When a neutral gold monovacancy (site 3 of 6) in triclinic Zn2Au10Sr [No. 2] (26-atom supercell, referenced to the pure elements) is calculated with LDA (remark: doubtful: it includes the strain energy of another functional's geometry), the formation energy E_f is 1.76 eV.

When orthorhombic Ga7InP8 [No. 38] is calculated with DD-r2SCANH, the computed max. energy gap near EF is 2.330 eV and the computed ε(lowest unoccupied) − ε(highest occupied) is 2.330 eV.

We ran r2SCAN on phosphorus incorporated on the selenium sublattice (next to 4 Cd) in rhombohedral ZnCd2S2Se [No. 146] (substitution level 1/4) and found that its length of lattice vector a is 7.022 Å, its c lattice constant is 20.33 Å, its mean distance between the dopant and its 4 nearest neighbours is 2.482 Å and its lattice volume change on a per-atom basis is -0.982 %.

When a (110)-oriented surface of tetragonal ZrGeO4 (zirconium germanate) [No. 141] (4.7 Å thick film) is calculated with AM05, the VBM depth below vacuum is 7.48 eV.

We ran PBEsol on monoclinic Bi3GaIn2 [No. 10] and found that its density of states N(E) averaged over approximately EF ± 0.4 eV is 0.477 states/eV per atom.

We ran PET-OMAD-S (machine-learned potential) on tetragonal Ca3PClBr2 [No. 123] and found that its stiffness matrix element C44 is 19.04 GPa, its Poisson's ratio from the Hill-averaged bulk and shear moduli is 0.215, its longitudinal sound velocity vl (polycrystalline) is 4.928 km s⁻¹, its polycrystalline shear wave velocity is 2.969 km s⁻¹ and its θD from elastic constants is 325.6 K.

We ran PBEsol+SOC on tetragonal Al3CuNiCo (110) [No. 99] (4.1 Å thick film) and found that its specific surface energy is 1.86 J/m^2.

When tetragonal PdIr4Nb5 (101) [No. 123] (8.4 Å thick film) is calculated with r2SCAN, the average nearest-neighbor distance is 2.684 Å, the slab thickness between the outermost nuclei is 7.654 Å and the minimum atomic pair distance r_min is 2.604 Å.

We ran evGW0@PBEsol on cubic ZnGa2Se4 (zinc gallium selenide) [No. 227] and found that its computed band gap is 1.25 eV. Experiment gives ZnGa2Se4 (defective stannite, I-42m) a band gap of 2.44 eV (single crystal, 0 K, temperature-dependent optical absorption).

When bromine incorporated on the iodine sublattice in a sheet of ThNI (thorium nitride iodide) (12.5% Br doping) is calculated with r2SCAN, the computed max. energy gap near EF is 3.156 eV and the computed ε(lowest unoccupied) − ε(highest occupied) is 3.156 eV.

When tetragonal OsLaGe3 [No. 107] is calculated with PBEsol, the computed band gap is 0.00 eV.

We ran r2SCAN on Cu substituting for Zn in BaCaZn [P4/nmm] (1 in 8) and found that its length of lattice vector a is 3.891 Å, its c lattice constant is 14.22 Å, its mean distance between the dopant and its 12 nearest neighbours is 3.486 Å and its lattice volume change on a per-atom basis is -0.860 %.

When a neutral carbon monovacancy in hexagonal GaHf4C2Se [No. 187] (32-atom supercell, referenced to the pure elements) is calculated with r2SCAN, the formation energy E_f is 3.68 eV.

We ran LDA on tetragonal SnCd2SiP4 (100) [No. 82] (8.6 Å thick film) and found that its VBM depth below vacuum is 5.22 eV.

When tetragonal Al4Ni2CoFeIr4Zr4 [No. 121] is calculated with PET-OMat-S (machine-learned potential), the formation energy is -0.73 eV atom⁻¹.

We ran r2SCAN on monoclinic NiPd3Si4 [No. 6] and found that its average volume per atom is 14.1 Å^3/atom.

We ran r2SCAN on titanium incorporated on the scandium sublattice in tetragonal Al8CoSc2 [No. 123] (substitution level 1/8) and found that its density of states N(E) averaged over approximately EF ± 0.4 eV is 0.313 states/eV per atom.

When a neutral boron monovacancy (site 1 of 2) in monoclinic AlInB2N4 [No. 6] (supercell size: 32 atoms) is calculated with r2SCAN, the mean outward NN displacement Δr around the defect is 0.299 Å and the maximum host-atom displacement is 0.482 Å.

When triclinic SnSi6Ge5 [No. 1] is calculated with MACE-MPA-0 (machine-learned potential), the polycrystalline shear wave velocity is 2.659 km s⁻¹ and the θD from elastic constants is 320.6 K.

When orthorhombic yttrium indium oxide (001) (10.9 Å thick film) is calculated with SG4, the CBM depth below vacuum is 3.46 eV.

When a neutral Si vacancy (next to 2 Ge and 2 Si) in GeSi3 [Pmmn] (32-atom cell) is calculated with LDA, the computed ε(lowest unoccupied) − ε(highest occupied) is 0.000 eV.

When monoclinic GaCdAgTe3 (010) [No. 8] (8.9 Å thick film) is calculated with r2SCAN+D3(BJ), the CBM depth below vacuum is 3.65 eV.

We ran PET-MAD-S 1.6 (machine-learned potential) on monoclinic HgRh2IrLa2 [No. 12] and found that its modulus of rigidity (Hill average) is 39.19 GPa, its Young's modulus (Voigt–Reuss–Hill average) is 106.1 GPa, its max. Γ phonon freq. (computed cell) is 226.5 cm^-1, its ΔH_mix relative to La2Rh3Hg (R-3m) and La2Ir3Hg (R-3m) is -1.222 meV per atom, its Poisson's ratio from the Hill-averaged bulk and shear moduli is 0.354 and its longitudinal sound velocity vl (polycrystalline) is 3.792 km s⁻¹.

We ran r2SCAN on tetragonal GaAlMn8Ti2 [No. 115] and found that its mass per unit volume is 7.253 g cm⁻³, its average nearest-neighbor distance is 2.465 Å, its average bond length from Al to its 16 closest atoms is 2.772 Å and its average bond length from Ga to its 16 closest atoms is 2.771 Å.

When a freestanding sheet of rhombohedral TaHf2Se6 [No. 148] (1L nanosheet) is calculated with vdW-DF-C09 (remark: doubtful), the density of states N(E) averaged over approximately EF ± 0.2 eV is 0.449 states/eV per atom.

We ran LDA on monoclinic PbLiCsSe2 (100) [No. 12] (7.6 Å thick film) and found that its CBM depth below vacuum is 2.65 eV.

When copper incorporated on the cadmium sublattice in orthorhombic ZrCdTlF7 [No. 63] (substitution level 1/4) is calculated with PBEsol, the total magnetization of the cell is 1 μ_B and the maximum site-projected spin moment is 0.752 μ_B.

When arsenic incorporated on the germanium sublattice (5-fold site) in tetragonal Ni4CoY2Ge3 [No. 115] (substitution level 1/9) is calculated with r2SCAN (remark: doubtful), the total magnetization of the cell is 7.97 μ_B.

We ran MACE-MPA-0 (machine-learned potential) on tetragonal Pd2HfSr [No. 123] and found that its modulus of rigidity (Hill average) is 32.71 GPa, its Young's modulus (Voigt–Reuss–Hill average) is 84.25 GPa, its stiffness matrix element C11 is 119.9 GPa, its stiffness matrix element C12 is 52.19 GPa, its stiffness matrix element C13 is 33.31 GPa and its stiffness matrix element C33 is 119.7 GPa.

When triclinic Ga3InPAs3 (010) [No. 1] (4.0 Å thick film) is calculated with PBEsol, the VBM depth below vacuum is 5.28 eV.

When monoclinic TiLu2MgO6 (010) [No. 14] (5.5 Å thick film) is calculated with HSE06, the computed band gap is 4.66 eV.

When Mo2GeSi3 [P4mm] is calculated with r2SCAN, the length of lattice vector a is 3.232 Å and the c lattice constant is 7.922 Å.